## orthorhombic Na2Si2Se5 (space group Cmcm), -1.5% biaxial strain in the (100) plane
HSE06@PBE results
theoretical electronic band gap: 3.44 eV

## orthorhombic CrCTe (space group Pmn2_1), -1% biaxial strain in the (010) plane
DFT (PBE) results
maximum first-shell bond length around carbon: 2.172 Å
strain along the (010) plane normal: 1.062 %

## tetragonal cupric oxide (space group P4_2/mmc), +1% biaxial strain in the (001) plane
PET-OMat-S (machine-learned potential) results
strain energy per atom: 1.282 meV/atom
mean in-plane stress σ∥ (positive = tensile): 1.842 GPa

## monoclinic In2Ga2AlP5 (space group Cm), -2% biaxial strain in the (010) plane
GFN1-xTB (tight binding) results
mean atomic volume: 22.8 Å^3/atom

## orthorhombic tantalum pentoxide (space group Cmmm), +1.5% biaxial strain in the (001) plane
PET-OMAD-S (machine-learned potential) results
strain energy per atom: 10.49 meV/atom
mean in-plane stress σ∥ (positive = tensile): 7.833 GPa

## vacancy-ordered double perovskite rubidium hexabromostannate (space group Fm-3m)
DFT (PBEsol) results
ρ: 4.256 g/cm³
average nearest-neighbour interatomic distance: 2.871 Å
lattice constant a: 10.63 Å
Rb-site bond length averaged over the 12 nearest neighbours: 3.758 Å
experiment: a = 10.6 Å (J1_1 (K2PtCl6 type), diffraction)

## VSnSe4 (space group P-3m1), -3.6% biaxial strain in the (0001) plane
PBE+D3(BJ) results
total magnetic moment per atom: 0.17 μB per atom

## monoclinic BaCaCd4Sb4 (space group P2/m)
DFT (PBE) results
electronic density of states near the Fermi level (within about 0.2 eV): 0.030 states/eV per atom

## orthorhombic HfZrTa2O8 (space group Pmmm)
MACE-MPA-0 (machine-learned potential) results
heat of formation: -3.13 eV/atom

## NbRu (space group P4/mmm)
DFT (PBEsol) results
electronic density of states near the Fermi level (within about 0.2 eV): 1.189 states/eV per atom
mean magnitude of the group velocity on the Fermi surface: 4.547 10⁵ m/s

## perovskite gadolinium scandate, +1.6% uniaxial strain along [010], other dimensions held
DFT (PBEsol) results
effective mass of electrons: 3.70 mₑ

## LiGaS2 (space group R-3m)
DFT (PBE) results
mean atomic volume: 16.9 Å^3/atom
experiment: LiGaS2 (Pna21): volume = 20.01 Å³/atom (diffraction)

## Ru2Rh (space group C2/c)
r2SCAN meta-GGA results
electronic density of states near the Fermi level (within about 0.2 eV): 0.855 states/eV per atom

## orthorhombic ZrMo3S8 (space group Pmm2), +2.4% biaxial strain in the (010) plane
PBE+D3(BJ) results
lattice constant a: 3.305 Å
lattice constant b: 11.85 Å
length of lattice vector c: 5.769 Å
ρ: 4.673 g/cm³
average nearest-neighbour interatomic distance: 2.439 Å
shortest Zr nearest-neighbour distance: 2.508 Å

## orthorhombic ordered CdS0.5Se0.5 (space group I2_12_12_1)
PET-OMAD-S (machine-learned potential) results
mean atomic volume: 26.4 Å^3/atom

## trigonal HgZnSTe (space group P3m1)
revPBE results
mean atomic volume: 29.5 Å^3/atom